DFT results

chalcopyrite CuInSe<sub>2</sub>, (110)-plane biaxial strain: +2.4%
functional: DFT-r2SCAN
strain normal to the (110) plane: -1.933 %

ordered ZnTe<sub>0.2</sub>Se<sub>0.8</sub> (space group #71)
functional: DFT-r2SCAN
density of states within about 0.2 eV of the Fermi level: 0.151 states/eV per atom

BaCaSn<sub>3</sub>O<sub>8</sub> (space group #8)
functional: DFT-PBEsol
energy of formation: -2.2 eV/atom

Sr<sub>2</sub>PbSnO<sub>6</sub> (space group #14), under an applied pressure of 4 GPa
functional: DFT-HSE06
longest distance from Sn to its first shell of neighbours: 2.053 Å
change in volume: -2.564 %

HfTiGe<sub>2</sub>O<sub>8</sub> (space group #35)
functional: r2SCAN+rVV10
calculated band gap: 2.2 eV

MgZrPdAl (space group F-43m), on the lattice of MgZrPdZn
functional: DFT-r2SCAN
mean distance to the nearest neighbour: 2.822 Å
mean distance from the Al site to its 8 nearest neighbours: 2.822 Å

AuGaSn (space group #216), at the lattice parameters of NiGaSn
functional: r2SCAN+rVV10
density of states within about 0.2 eV of the Fermi level: 0.226 states/eV per atom
mean Fermi velocity: 11.35 10⁵ m/s
Drude plasma energy (mean over directions): 6.971 eV
resistivity times mean free path, ρλ (mean over directions): 12.72 10⁻¹⁶ Ω m²

In<sub>2</sub>S<sub>2</sub>Te (space group #109)
functional: DFT-PBEsol
calculated band gap: 1.5 eV

LiSc<sub>2</sub>NbO<sub>6</sub> (space group #146), (0001)-plane biaxial strain: +1.5%
functional: PBEsol0+SOC
remark: without LO-TO splitting
top optical phonon: 748 cm-1

Ru<sub>2</sub>Si (space group #225), under an applied pressure of 4 GPa
functional: CHGNet 0.3.0 (machine-learned potential)
remark: without LO-TO splitting
top optical phonon: 290 cm-1

epsilon-InSe (space group #187), under an applied pressure of 2 GPa
functional: r2SCAN+D3(BJ)
lattice constant a: 3.969 Å
lattice constant c: 16.31 Å
density: 5.786 g/cm³
mean distance to the nearest neighbour: 2.623 Å
shortest distance from In to its first shell of neighbours: 2.623 Å
longest distance from In to its first shell of neighbours: 2.755 Å
measured: InSe (P-6m2) at ambient pressure: a = 4.005, c = 16.64 Å (X-ray diffraction); InSe (phase not stated) at ambient pressure: density 5.55 g/cm³

In<sub>2</sub>GaAlSb<sub>4</sub> (space group #82)
functional: DFT-HSE06
density: 5.288 g/cm³
mean distance to the nearest neighbour: 2.709 Å
lattice constant a: 6.354 Å
lattice constant c: 12.65 Å
mean distance from Sb to its 4 nearest neighbours: 2.750 Å

Ga<sub>3</sub>InNAs<sub>3</sub> (space group #25)
functional: DFT-PBEsol
lowest optical phonon at the zone centre (negative if imaginary): 43.26 cm⁻¹

cubic RbBH4 (space group F-43m)
functional: DSH
calculated smallest direct gap: 9.969 eV

Ca<sub>2</sub>PN<sub>3</sub> (space group #36)
functional: vdW-DF3-opt2
volume: 14 Å³/atom

vacancy-ordered double perovskite Cs<sub>2</sub>ZrBr<sub>6</sub>, at the lattice parameters of Rb<sub>2</sub>ZrBr<sub>6</sub>
functional: rev-vdW-DF2
calculated band gap: 2.6 eV
measured: Cs2ZrBr6 (Fm-3m): optical gap 3.76 eV (nanostructure, UV-visible absorption onset)

SnS<sub>2</sub> (space group #227), under uniaxial strain of -3.6% in the [001] direction, other dimensions fixed
functional: DFT-PBEsol
remark: without LO-TO splitting
top optical phonon: 325 cm-1
measured: unstrained SnS2 (P-3m1): highest zone-centre phonon 339 cm⁻¹ (single crystal, room-temperature far-infrared reflectivity)

CsScS<sub>2</sub> (space group #194), uniaxial [1-100] strain of -1.5%
functional: DFT-r2SCAN
lowest optical phonon at the zone centre (negative if imaginary): 48.62 cm⁻¹

Ge2Sn4Se5Te (space group P3m1), -1.5% biaxial strain in the (11-20) plane
functional: HSE12
calculated smallest direct gap: 0.480 eV

OsSi<sub>4</sub>As<sub>4</sub> (space group #1)
functional: DFT-r2SCAN
density: 5.888 g/cm³
mean distance to the nearest neighbour: 2.343 Å
lattice constant a: 5.152 Å
lattice constant b: 5.869 Å
lattice constant c: 6.417 Å
mean distance from the As site to its 4 nearest neighbours: 2.431 Å

Ti<sub>2</sub>MoAlN<sub>2</sub> (space group #44)
functional: DFT-HSE06
calculated band gap: 0.0 eV

L12 Ni<sub>3</sub>Fe (space group #221), (001)-plane biaxial strain: +1.2%
functional: DFT-PBEsol
remark: without LO-TO splitting
top optical phonon: 286 cm-1

LiYAuTl (space group F-43m)
functional: DFT-PBEsol
energy of formation: -0.6 eV/atom

ZrGeO4 (space group I41/a), +1.5% biaxial strain in the (001) plane
functional: DSH
calculated band gap: 6.8 eV